First-principles data

cubic BaCd (Pm-3m, cubic), (110) face, 5.9 Å thick film by DFT-PBEsol => computed energy band gap 0.00 eV
cubic Fe2CoAl (F-43m, cubic) by PBEsol+SOC => computed energy band gap 0.00 eV
tetragonal Ti4VPd3 (P4/mmm, tetragonal), (110) face, 6.1 Å thick film by DFT-HSE06 => computed energy band gap 0.00 eV
rhombohedral In3GaPSb3 (R3m, rhombohedral), (11-20) face, 11.1 Å thick film by HISS => computed energy band gap 1.36 eV
Ca3Mg6Sb2PAs3 (P31m) by GW (G0W0@HSE06) => computed energy band gap 2.03 eV
CoSb2O6 (P-31m), (10-11) surface, 9.4 Å film by DFT-HSE06 (remark: not the ground state) => computed energy band gap 2.63 eV [observed: bulk CoSb2O6 (P42/mnm): optical gap 1.82 eV (powder, UV-visible spectroscopy)]
Sc3Zr3MnBiSb (P-6) by TM => computed energy band gap 0.00 eV
orthorhombic YIrSi (Pnma, orthorhombic) by DFT (LDA) => computed energy band gap 0.00 eV [observed: band gap 0 eV (a metal, no gap)]